crystal & space group & system & functional & remark & result & experiment \\
\hline
CuSnBi & F-43m & at 3 GPa & DFT-HSE06 & - & lowest optical phonon at the zone centre (negative if imaginary) 76.53 cm⁻¹ & - \\
BeZn2CdSeTe3 & Pm & - & DFT-r2SCAN & - & energy of formation -0.57 eV per atom & - \\
β-Ge$_3$N$_4$ & P6$_3$/m & - & DFT-r2SCAN & - & lowest optical phonon at the zone centre (negative if imaginary) 112.6 cm⁻¹; mean electronic relative permittivity 4.773; long-wavelength refractive index (mean over directions) 2.185; birefringence (extraordinary less ordinary index) 0.032 & Ge3N4 (Fd-3m): refractive index 2.4 (Brillouin scattering combined with laser ultrasonics) \\
orthorhombic Bi$_2$Se$_2$Te & Immm & - & PBEsol+D3(BJ) & - & energy relative to the R-3m structure 102.8 meV/atom & - \\
orthorhombic BaAg$_2$SnO$_4$ & I222 & - & DFT-HSE06 & - & calculated band gap 0.93 eV & - \\
pyrochlore Sc$_2$Si$_2$O$_7$ & Fd-3m & -2% isotropic strain within the (111) plane & r²SCAN+D3(BJ)-ATM & - & calculated smallest direct gap 4.433 eV & - \\
trigonal GeSi$_3$ & P3m1 & at p = 2 GPa & Tersoff (force field) & - & volume 20.2 Å³ per atom & - \\
rhombohedral Cd$_2$Hg$_3$Te$_5$ & R3m & - & DFT-r2SCAN & - & lowest optical phonon at the zone centre (negative if imaginary) 16.35 cm⁻¹; mean lattice thermal conductivity at 300 K 1.182 W/(m K); lattice thermal conductivity across the c axis at 300 K 1.304 W/(m K); mean lattice thermal conductivity at 300 K with a single isotope of each element 1.187 W/(m K) & Hg0.6Cd0.4Te (alloy, F-43m): thermal conductivity 0.924 W/(m K) (298 K, laser flash) \\
BaRuP & P4/nmm & - & DFT-HSE06 & - & density of states within about 0.2 eV of the Fermi level 0.453 states/eV per atom & - \\
monoclinic LaLuY$_2$O$_6$ & Pm & -0.5% uniaxial deformation along [100] & DFT-r2SCAN & - & energy relative to the unstrained cell 0.135 meV/atom; uniaxial stress, positive in tension -0.617 GPa & - \\
monoclinic In$_2$AlGaP$_2$Sb$_2$ & Cm & -2.4% biaxial strain parallel to (010), zero out-of-plane strain & DFT-PBEsol & - & energy relative to the unstrained cell 14.49 meV/atom; mean in-plane stress, positive in tension -3.786 GPa & - \\
orthorhombic Rb$_2$Cu$_2$OSe & Amm2 & - & r²SCAN+D3(BJ) & without LO-TO splitting & top optical phonon 606 cm⁻¹ & - \\
orthorhombic SrPbTi$_2$O$_6$ & Pmm2 & - & DFT-HSE06 & - & calculated band gap 3.44 eV & Pb0.5Sr0.5TiO3 (alloy): optical gap 3.55 eV (film) \\
monoclinic CoSnSi & P2$_1$/m & - & DFT-r2SCAN & - & volume 15.6 Å³ per atom & - \\
rhombohedral InGa$_4$N$_3$As$_2$ & R3m & - & DFT-r2SCAN & - & lowest optical phonon at the zone centre (negative if imaginary) 41.64 cm⁻¹ & - \\
orthorhombic Hf$_3$PbO$_8$ & Immm & - & HSE12 & - & calculated band gap 3.42 eV & - \\
trigonal WMo$_2$O$_8$ & P-3m1 & - & vdW-DF-cx & - & density of states within about 0.4 eV of the Fermi level 0.292 states/eV per atom & - \\
rhombohedral VInO$_2$ & R-3m & - & DFT-HSE06 & - & largest spin moment on one atom 1.670 μB & - \\
β-Co$_2$As$_2$O$_7$ & C2/m & at p = 5 GPa & DFT-PBEsol & - & lowest optical phonon at the zone centre (negative if imaginary) -96.23 cm⁻¹ & - \\
monoclinic SiAs & - & at p = 3 GPa & HSE06+D3(BJ) & without LO-TO splitting & top optical phonon 553 cm⁻¹ & - \\
monoclinic KRbLi$_2$ZrTe$_4$ & P2 & - & DFT-r2SCAN & - & volume 35.8 Å³ per atom & - \\
Mn3VSe8 & P-3m1 & - & DFT-HSE06 & doubtful: it includes the strain energy of another functional's geometry & energy of mixing from MnSe2 and VSe2 in the P-3m1 structure 0.724 meV/atom & - \\
tetragonal Sr$_2$HfS$_4$ & I4/mmm & - & WC & - & calculated band gap 0.43 eV & - \\
trigonal AgAlSe$_2$ & P3m1 & +1.5% uniaxial deformation along [1-100] & DFT-PBEsol & - & volume 21.0 Å³ per atom & unstrained AgAlSe2 (I-42d): volume 23.83 Å³/atom (diffraction) \\